Simulation summary

LuLaK2S4 (C2/m) was studied in GGA-PBEsol, where its computed band gap equals 2.32 eV.
InGaO3 (R-3) (+3.6% biaxial strain in the (0001) plane) was studied in HSE06@PBE, where its computed band gap equals 2.38 eV. When unstrained InGaO3 (β-Ga2O3 type, C2/m) is measured, the band gap is 3.3 eV (approximate).
MgSn2ZnO4 (P4/nmm) was studied in HSE06@PBE, where its computed band gap equals 2.07 eV.
Within PBE+D3(BJ), SbNbF8 (Cmmm) is found to have a computed band gap of 1.95 eV.
Within PBE0@PBE, Ga3AlN4 (Cm) (+3% biaxial strain in the (001) plane) is found to have a computed band gap of 3.51 eV. In experiments on Ga3AlN4 (alloy, P63mc), the band gap is 3.95 eV (film, 106 nm, 300 K, spectroscopic ellipsometry).
SnZnO2 (P4mm) was studied in HSE06@PBE, where its computed band gap equals 2.29 eV.
Within GGA-PBEsol, NbCrO4 (Cmmm) is found to have a computed band gap of 0.00 eV. In experiments on NbCrO4 (alloy, P42/mnm), the band gap is 2.39 eV (UV-vis diffuse reflectance).
Within GW (G0W0@PBE), 4H-SiC (-0.75% biaxial strain in the (0001) plane) is found to have a computed band gap of 3.01 eV. Experiment gives unstrained SiC (4H, P63mc) a band gap of 3.26 eV (indirect).
Within HSE06@PBE, CdBiS2Cl (Pnma) (-1% biaxial strain in the (100) plane) is found to have a computed band gap of 2.95 eV.
SnCO4 (C2) (at 7.5 GPa) was studied in TPSS, where its computed band gap equals 1.34 eV.
Within GGA-PBEsol, beta-Fe2PO5 (+1.6% uniaxial strain along [001], other dimensions held) is found to have a computed band gap of 0.00 eV.
hexagonal CdCsBr3 (+2% uniaxial strain along [11-20], other dimensions held) was studied in PW91, where its computed band gap equals 2.92 eV. When unstrained CdCsBr3 (P63/mmc) is measured, the optical gap is 4.1 eV (experimental value quoted from earlier work).